Computed values

Formula	Symmetry	System	Method	Remark	Result	experiment
orthorhombic Ca1 Sb2 Sr2	Ibam	-	HSE	-	calculated E_g (direct) 1.84 eV	-
hexagonal gadolinium indate	-	-	r²SCAN	without LO-TO splitting	highest Γ-point phonon frequency 635 cm^-1	highest zone-centre phonon 607 cm⁻¹ (powder, Raman scattering)
tetragonal Cu1 Ge1 Nb1	P4/nmm	(111) slab	r²SCAN	-	surface energy 1.5 J/m2	-
orthorhombic La₂TiO₅	-	-	G0W0 with spin-orbit coupling	-	calculated E_g 5.7 eV	-